RbTiCl4 (Cmc21, no. 36), bands: r2scan / constrained RPA (on r2SCAN's bands without spin) / repulsion U in the frontier d bands by constrained RPA 4.0 eV / Hund's coupling J in the frontier d bands by constrained RPA 0.40 eV / ratio U/W of the frontier d bands by constrained RPA 5.37 / ratio of the cost of moving an electron between two ions to its orbitals' spread by hopping 4.09
triclinic Mg2B2O5 / PBE0 / volume 10 Å³ per atom [expt.: volume = 9.52 Å³/atom (296 K, diffraction)]
KAlO2 (I-42d), start: r²SCAN / GW (G0W0@r2SCAN) / calculated band gap 7.3 eV
Ba3Zr3O6N2 (P4/mmm, no. 123) / r2SCAN / volume 16 Å³ per atom
ThNF (Pnma, no. 62) / HSE06 / net magnetic moment 0.0 μB per atom
lithium niobate-type FeTiO3 / r2SCAN+rVV10 / largest atomic moment 3.40 μB / magnetisation 0.00 T [expt.: FeTiO3 (R-3): ordered moment = 4 μB (for Fe, approximate, neutron diffraction)]
CuZn2AlTe4 (I-42m) / HSE06 / calculated band gap 2.2 eV
SmMnC2 (Amm2, no. 38) / r2SCAN / volume 13 Å³ per atom